Computed values

the RPA on the volume (on PBEsol's orbitals) run on FrCsPdBr4 (Pmmm) finished: equilibrium volume V0 within the random phase approximation (RPA) = 41.89 A^3/atom
r²SCAN run on tetragonal perovskite potassium manganese trifluoride (I4/mcm) finished: volume = 14.6 A^3/atom [measured: KMnF3 (Pm-3m): volume = 14.68 Å³/atom (240 K, diffraction)]
GGA-PBE run on YPdIn (P-62m) finished: calculated band gap Eg = 0.00 eV
r²SCAN run on 2H-silver nickelate (P6_3/mmc) finished: volume = 11.3 A^3/atom [measured: AgNiO2 (R-3m): volume = 11.45 Å³/atom (diffraction)]
r²SCAN run on LiIrS2 (R-3m) finished: net magnetization = 0.00 μB/atom
r²SCAN run on Ti2Ge3O10 (Pmn21) finished: theoretical density = 5.38 g/cm3, energy above the lowest-energy combination of other phases = 11 meV per atom, cohesive energy Ec = 5.70 eV/atom
r²SCAN run on BaSrSbCl (Pnma) finished: volume = 36.4 A^3/atom
HSE run on strontium sulphide (SrS) (Pm-3m) finished: enthalpy of formation = -2.03 eV/atom [measured: SrS (Fm-3m): formation enthalpy = -2.45 eV/atom (298 K)]